Simulation summary

monoclinic Zn$_{3}$CdSTe$_{3}$ (Pm, monoclinic) (+1% isotropic strain within the (001) plane) was studied in DFT-PBE, where its V/N equals 28.9 Å3/atom.
B20 CoGe (P213) (at 10 GPa) was studied in DFT (r2SCAN), where its minimum optical phonon frequency ω$_{min}$ at the Γ point (imaginary modes negative) equals 157.1 cm-1.
orthorhombic TiZrO$_{4}$ (Cmmm, orthorhombic) ((001) plane strained biaxially by +2%, remaining dimensions unchanged) was studied in DFT-PBE (remark: doubtful), where its conduction-band effective mass equals 0.96 m_e.
Within PBE+D3, trigonal Te (P3$_{1}$21, trigonal) is found to have a VRH shear modulus G of 22.39 GPa, an aggregate Young's modulus Y (VRH) of 55.71 GPa, a C$_{11}$ of 56.14 GPa, a C$_{12}$ of 11.99 GPa, a C$_{13}$ of 33.16 GPa and a C$_{33}$ of 77.95 GPa. As measured, it has a shear modulus of 16 GPa (trigonal), a Young's modulus of 41.4 GPa, a C11 of 32.7 GPa (trigonal, single crystal, constant electric field), a C12 of 8.45 GPa (single crystal), a C13 of 25 GPa (trigonal, adiabatic) and a C33 of 71.7 GPa (trigonal, single crystal, 298 K).
rhombohedral Ga$_{2}$Sc$_{2}$YN$_{5}$ (R3m, rhombohedral) was studied in DFT-PBE, where its conduction-band effective mass equals 0.43 m_e.
hexagonal AlTaTi$_{2}$C$_{2}$ (P6$_{3}$/mmc, hexagonal) was studied in DFT-PBEsol, where its DOS near E$_{F}$ (about ±0.4 eV) equals 0.346 states/eV per atom.
beta-ZrNCl was studied in rev-vdW-DF2, where its V/N equals 17.3 Å3/atom. As measured, ZrNCl (R-3m) has a volume of 17.29 Å³/atom (diffraction).
Within PBE+D3(BJ), 2H-WSe$_{2}$ (P = 1 GPa) is found to have a volume change of -1.830 %.
orthorhombic GaIn$_{2}$P$_{2}$As (Imm2, orthorhombic) (-0.75% isotropic strain within the (001) plane) was studied in WC, where its theoretical VBM–CBM gap equals 0.33 eV.
rhombohedral GaInO$_{3}$ (R$\bar{3}$, rhombohedral) (P = 8 GPa) was studied in DFT (LDA), where its conduction-band effective mass equals 0.20 m_e.
Within DFT (LDA), hexagonal GaB$_{5}$N$_{6}$ (P$\bar{6}$2m, hexagonal) (-0.8% isotropic strain within the (11$\bar{2}$0) plane) is found to have a harmonic mean of the directional hole effective masses of 0.879 m_e.
A free-standing 2D crystal of ZnCdCl$_{4}$ (ε$_{biax}$ = +2% in plane) was studied in PW91, where its conduction band minimum below the vacuum level equals 4.17 eV.